- Al1 Ba1 Ga2 Zn1 in I4̄m2: SevenNet-0 (machine-learned potential) wavenumber of the lowest-lying optical phonon at the Brillouin zone centre (negative if imaginary) 41.11 cm^-1
- Ba1 Si2 in P4₃32, (001) biaxial strain, ε = -2.4%: DFT-r2SCAN (remark: without LO-TO splitting) ω_max(Γ) 374 cm^-1; vs observed: Ba1 Si2 (orthorhombic, Pnma): highest zone-centre phonon 486 cm⁻¹ (film, Raman microscopy)
- Ga1 Sb1 Zr6 in Pm3̄, at the lattice parameters of Ta₆GaSb: DFT-r2SCAN intrinsic resistivity at 300 K 62.7 uOhm cm
- alpha-PbO2-type GeO2 in Pbcn, +5.4% shear strain between [001] and [010]: rigid-ion Morse (force field) (remark: without LO-TO splitting) ω_max(Γ) 944 cm^-1; vs observed: unstrained GeO2 (rutile, P42/mnm): highest zone-centre phonon 870 cm⁻¹ (single crystal, B2g, Raman)
- Rb2AuBr in R-3m, on the lattice of Rb2AuCl: DFT-r2SCAN ε(0) 4.9
- Ca2 Mg1 Pd2 in Immm, (001) biaxial strain, ε = +1.6%: r2SCAN+D3(BJ)-ATM average volume per atom 22.7 Å³/atom
- BeZn3S3Te in P3m1: DFT-r2SCAN ΔEf -0.82 eV/atom
- Lu2 O6 Ti1 Zn1 in R3̄: B1WC computed direct band gap 4.723 eV
- Hf2 S6 Sn1 in P3̄m1, at 0.5 GPa: DFT (LDA) average volume per atom 20.8 Å³/atom
- Ni2 Ti1 in Cmcm, uniaxially strained by +1% along [010]: DFT-HSE06 wavenumber of the lowest-lying optical phonon at the Brillouin zone centre (negative if imaginary) 79.36 cm^-1
- Ac1 Na1 Se2 Sr2 Te2 in P2/m, uniaxially strained by +2% along [010]: DFT-PBEsol (remark: without LO-TO splitting) ω_max(Γ) 171 cm^-1
- Ce1 Li1 S2 in R3̄m: PBEsol+SOC net spin moment 0.24 μB/atom
- WMoRu5Ir in Amm2: DFT (LDA) electronic DOS in a window of about ±0.2 eV centered on the Fermi energy 0.865 states/eV per atom
- Se1 Si1 Th1 in I4/mmm, +3% shear deformation between [110] and [001]: DFT-PBEsol ⟨dNN⟩ 2.897 Å, minimum first-shell coordination distance d_min of Si 2.797 Å, d_max from Si to its first coordination shell 3.057 Å
- C2 Nb3 in P4/mbm, at the lattice parameters of Nb₃B₂: AM05 electronic DOS in a window of about ±0.2 eV centered on the Fermi energy 0.486 states/eV per atom
- S2 Sn1 Zn1 in R3m: DFT (LDA) average electron effective mass 0.43 m0